Crystal & Space group & Theory & Result & observed \\
\hline
monoclinic Na$_{2}$AlBO$_{4}$ & Pc & DFT (r2SCAN) & magnetic moment per atom 0.00 μB per atom & - \\
monoclinic LiFeMo$_{2}$O$_{8}$ & C2/m & r2SCAN+U & maximum on-site magnetic moment 4.02 μB; volume magnetization μ$_{0M}$ 0.00 T; energy gain of the FM state over the most stable alternative spin configuration -4 meV per magnetic atom & LiFeMo2O8 (P-1): ordered moment 4.23 μB (for Fe, 1.5 K, neutron powder diffraction) \\
orthorhombic Ti$_{3}$SnB$_{4}$ & Pmmm & DFT (r2SCAN) & density ρ 5.45 g/cm^3; decomposition energy ΔE$_{d}$ (compound minus competing phases) 186 meV/atom; atomisation energy per atom 6.00 eV/atom; density of states at the Fermi energy 0.30 per eV per atom & - \\
cubic LiRu$_{2}$Sb & Fm$\bar{3}$m & a learned potential, on a structure that the potential relaxed and DFT didn't & mean atomic volume of the structure optimised with a machine-learned potential and not with DFT 14.26 Å^3/atom; energy of formation ΔE$_{f}$ from a machine-learned interatomic potential at the geometry optimized with that potential rather than DFT -0.149 eV/atom; MLP-predicted formation energy with respect to competing phases for a structure relaxed by the MLP only, without DFT 183 meV/atom & - \\